With GFN1-xTB (tight binding), we obtain for tetragonal AlGaP2 [P-4m2] a volume of 22 Å³/atom. Calculations on orthorhombic ZrHfSr2O6 [Amm2] (4 GPa) with PET-OMat-S (machine-learned potential) yield a volume of 14 Å³/atom. Calculations on triclinic In4AsP3 [P1] (ordered Cm structure with 42% unlike-atom pairs) with PBE yield a volume of 27 Å³/atom. Calculations on In3Ga3N2As4 [Pm] with vdW-DF yield a volume of 23 Å³/atom. With PBEsol, we obtain for triclinic Al2Ga3InP2As4 [P1] (ordered P1 structure with 50% unlike-atom pairs) a volume of 23 Å³/atom. Calculations on Cs2CdHgCl6 [Fm-3m] with PET-MAD-S 1.6 (machine-learned potential) yield a volume of 30 Å³/atom. With MACE-MPA-0 (machine-learned potential), we obtain for orthorhombic Ti2SrPbO6 [Amm2] a volume of 13 Å³/atom. Calculations on monoclinic Pd4SiGe3 [P2_1/m] with PBEsol yield a volume of 16 Å³/atom. In the lab, TiC (Fm-3m) shows a volume of 10.13 Å³/atom (diffraction). Calculations on hexagonal TiC [P-6m2] with GFN1-xTB (tight binding) yield a volume of 11 Å³/atom. With MACE-MPA-0 (machine-learned potential), we obtain for tetragonal GaIn3Te4 [I422] (1.5 GPa) a volume of 31 Å³/atom. Calculations on Co4GeSi3 [R3] with PET-OMAD-S (machine-learned potential) yield a volume of 11 Å³/atom. With PBEsol, we obtain for ScTaO4 [I-4m2] (+1.5% uniaxial strain along [100]) a volume of 13 Å³/atom.